Computed values

Crystal & Symmetry & System & Functional & Remark & Result & lab value \\
\hline
C8H10 & Pbca & -1.5% biaxial strain in the (100) plane & r²SCAN+D3(BJ) & doubtful: two programs disagree under rVV10 & V/N 9 Å³/atom & unstrained C8H10 (Pbca): volume = 9.77 Å³/atom (150 K, diffraction) \\
NbI$_{5}$ & P-1 & under 8 GPa pressure & HSE12 & - & computed energy band gap 0.8 eV & NbI5 (phase not stated) at ambient pressure: band gap = 1.0 eV \\
SnPbSi$_{6}$C$_{4}$Ge$_{4}$ & Amm2 & - & optB86b-vdW & - & density of states N(E) averaged over approximately E$_{F}$ ± 0.4 eV 0.247 states/eV per atom & - \\
AuAg & R-3m & - & WC & doubtful: it includes the strain energy of another functional's geometry & ΔE relative to P21/m 8.18 meV/atom & - \\
Hf$_{2}$S$_{3}$Se & R3m & keeping the Mo$_{2}$S$_{3}$Se lattice & rVV10 & - & density of states N(E) averaged over approximately E$_{F}$ ± 0.4 eV 0.497 states/eV per atom & - \\
CoRhCl$_{6}$ & R-3 & - & rMS-RPBEl & - & density of states N(E) averaged over approximately E$_{F}$ ± 0.2 eV 0.758 states/eV per atom; spin polarisation in the vicinity of the Fermi level -36.62 %; maximum atom-resolved spin moment 2.609 μ_B & - \\
PtTe2 & P63mc & - & rev-vdW-DF2 & doubtful: two programs disagree under rev-vdW-DF2 & E$_{form}$ -0.4 eV/atom & PtTe2 (P-3m1): formation enthalpy = -81 kJ/mol (powder, 298.15 K, calorimetry) \\
Ca$_{4}$MgZn$_{3}$Ge$_{4}$ & Imm2 & keeping the Ba$_{4}$MgZn$_{3}$Ge$_{4}$ lattice & HSE & - & density of states N(E) averaged over approximately E$_{F}$ ± 0.4 eV 0.190 states/eV per atom & - \\
Hf$_{2}$Sn & I4/mmm & - & MACE-MPA-0 (machine-learned potential) & - & E$_{form}$ -0.3 eV/atom & - \\
Li2MgCdSb2 & P-4m2 & on the lattice of Li2MgCdBi2 & PBEsol+D3(BJ) & - & hole conductivity effective mass (directional harmonic mean) 0.159 m0 & - \\
SrCaCo$_{4}$C$_{4}$ & I422 & - & r²SCAN & - & E$_{form}$ 0.2 eV/atom & - \\
Ba3SeO6 & R-3 & - & WC & - & V/N 16 Å³/atom & - \\
WAlO$_{4}$ & C2/m & - & r²SCAN & - & density ρ 7.519 g/cc; avg. NN distance r$_{NN}$ 1.913 Å; unit cell dimension a 5.823 Å; cell length b 12.73 Å; c-axis lattice parameter 7.153 Å; β (conventional cell) 113.7 ° & - \\
Rh$_{2}$Al$_{3}$ & P-3m1 & - & r²SCAN & - & E$_{form}$ -0.9 eV/atom & - \\
Hf$_{4}$C$_{2}$AsSe & P-6m2 & - & SevenNet-0 (machine-learned potential) & - & E$_{form}$ -1.1 eV/atom & - \\
NiIn$_{4}$Ag & P4/mmm & +1% equibiaxial strain in (001) & GGA-PBEsol & - & density of states N(E) averaged over approximately E$_{F}$ ± 0.2 eV 0.413 states/eV per atom; strain energy 1.247 meV/atom; ⟨σ$_{∥}$⟩ (tension positive) 1.145 GPa & - \\
Hf$_{2}$PtNiSi$_{2}$ & R3m & - & r²SCAN & - & Θ$_{D}$ (elastic) 357.1 K & - \\
TaV2Mo3 & I4/mmm & - & HSE & - & computed energy band gap 0.0 eV & - \\
Re$_{3}$Se$_{4}$Te$_{2}$ & P3m1 & under 3 GPa pressure & vdW-DF-cx & - & density of states N(E) averaged over approximately E$_{F}$ ± 0.2 eV 0.925 states/eV per atom & - \\
NiAgCu$_{12}$Ge$_{2}$ & Imm2 & -2.4% equibiaxial strain in (001) & r²SCAN & - & computed energy band gap 0.0 eV & - \\
Co$_{2}$ZrSi$_{2}$ & I4/mmm & - & PET-OMat-S (machine-learned potential) & - & V/N 14 Å³/atom & - \\
Rb$_{3}$AsS$_{4}$ & I-43m & - & HSE & - & unit cell dimension a 8.053 Å; density ρ 2.923 g/cc; avg. NN distance r$_{NN}$ 2.598 Å & - \\
Y2HfTiZn12 & P-6m2 & - & MACE-MPA-0 (machine-learned potential) & - & bulk modulus B$_{0}$ 72 GPa & - \\
H$_{8}$N$_{2}$ClF & F-43m & - & HSE06+BSE & - & exciton binding energy (lowest direct state) 1.026 eV; spectral position of the lowest-energy bright exciton 6.061 eV; refractive index at 589 nm including excitonic effects 1.666 & - \\
CoPd$_{7}$ & Fm-3m & - & r²SCAN & - & density of states N(E) averaged over approximately E$_{F}$ ± 0.2 eV 0.955 states/eV per atom; spin polarisation in the vicinity of the Fermi level -45.89 %; Hill-averaged shear modulus G$_{H}$ 66.06 GPa; E$_{Hill}$ 176.8 GPa; stiffness matrix element C11 237.2 GPa; stiffness matrix element C12 154.1 GPa & - \\
Sc$_{3}$Ag$_{2}$ & I4/mmm & - & PET-OMat-S (machine-learned potential) & - & E$_{form}$ -0.2 eV/atom & - \\
Sr$_{4}$Bi$_{2}$Se & I4/mmm & - & r²SCAN0 & - & computed smallest direct gap 1.478 eV & - \\
Co$_{2}$PtPd$_{8}$ & C2/m & keeping the Co$_{2}$PtNi$_{8}$ lattice & PBEsol+DMFT & - & maximum dynamically screened moment of a d shell in the paramagnetic state 1.299 μ_B; maximum instantaneous local moment of a d shell 1.758 μ_B; quasiparticle mass renormalization 2.189 & - \\
CN$_2$Ti$_2$W & I4mm, tetragonal & under 8 GPa pressure & PBEsol+DMFT & - & computed energy band gap 0.0 eV & - \\
BaRh$_{2}$Sn & R-3m & - & r²SCAN & - & V/N 25 Å³/atom & - \\
Ta$_{12}$CoRh$_{3}$ & Fm-3 & - & GGA-PBEsol & - & density of states N(E) averaged over approximately E$_{F}$ ± 0.4 eV 0.709 states/eV per atom & - \\
Pd2NiSn4 & R-3m & +1.5% uniaxial strain along [1-100] & HISS & - & V/N 20 Å³/atom & - \\